{"formula": "monoclinic SnZn", "sg": "C2/m", "xc": "TM", "volume per atom [A^3/atom]": 21}
{"formula": "Sc4O4IBr3", "sg": "Cm", "xc": "r2SCAN+D3(BJ)", "E_f [eV per atom]": -3.1}
{"formula": "rhombohedral Zn₃GaHf₂", "sg": "R-3m", "xc": "optB88-vdW", "density of electronic states g(E) within roughly 0.2 eV on either side of the Fermi level [states/eV per atom]": 0.822}
{"formula": "tetragonal Al₂GaN₃", "sg": "I-4m2", "case": "+1.6% [100] uniaxial strain", "experiment": "Al2GaN3 (alloy, P63mc): band gap 4.87 eV (film, optical transmittance and reflectance)", "xc": "DFT-HSE06", "computed energy band gap [eV]": 4.5}